| compound | space group | case | expt. | functional | result |
|---|---|---|---|---|---|
| Mg₂NbO₂F₃ | Pm, no. 6 | - | - | DFT (r2SCAN) | average volume per atom 11.6 Å^3/atom |
| AgTaO₃ | R3̄c, no. 167 | - | AgTaO3 (R3c): volume 12.10 Å³/atom (diffraction) | HSEsol | average volume per atom 11.8 Å^3/atom |
| K2TlAsTe3 | P213 | temperature: 300, mass of: K, mass: 132.9 | - | Boltzmann equation in r2SCAN+rVV10, with K's mass set to 132.9 | coherence fraction κC/(κP + κC) at room temperature from r2SCAN BTE calculations with one element's mass modified 37.21 %; Γ_4ph/Γ_total of heat-carrying phonons at room temperature (r2SCAN, BTE, mass of one element changed) 10.0 %; mean free path above which phonons carry half of the heat at room temperature (Boltzmann transport equation, r²SCAN, altered mass for one element) 12.1 nm; BTE-calculated LTC along the a axis at room temperature using r2SCAN with one element assigned a different mass 0.31 W/mK; κl,b (300 K, BTE, r2SCAN, mass substitution on one element) 0.31 W/mK; c-axis lattice thermal conductivity at room temperature from the Boltzmann transport equation in r2SCAN with the atomic mass of one element altered 0.31 W/mK |
| TaSi₂N₄ | R3m, no. 160 | - | - | DFT (r2SCAN) | formation enthalpy -1.19 eV per atom |
| chalcopyrite AgGaTe₂ | - | temperature: 600, bands: hse06, carriers: holes, doping: 19 | - | AMSET without the carriers' screening of phonons (r2SCAN's bands fitted to HSE06's, with spin-orbit coupling) | hole mobility at 600 K (AMSET) 58 cm² V⁻¹ s⁻¹; hole drift mobility along the second-best axis at T = 600 K from AMSET 53 cm² V⁻¹ s⁻¹; fraction of hole scattering due to polar phonons in the pure crystal at 600 K 92 %; 1/τ_POP (holes, pure crystal, 600 K) 57.4 per ps; μh (p = 10¹⁹ cm⁻³, 600 K, AMSET) 43 cm² V⁻¹ s⁻¹; hole conductivity σp from AMSET (10¹⁹ holes/cm³, 600 K) 69 S/cm |
| MnPd2 | Pnma | - | - | DFT (r2SCAN) | average volume per atom 14.8 Å^3/atom |
| ScZr₄N₄ (100) surface | I4/m, no. 87 | - | - | DFT (r2SCAN) | surface energy σ 1.97 J/m^2 |
| CuBe₃Al₂ | P6₃/mmc, no. 194 | - | - | anisotropic Eliashberg theory in r2SCAN | anisotropic Eliashberg Tc (r2SCAN) 0.6 K |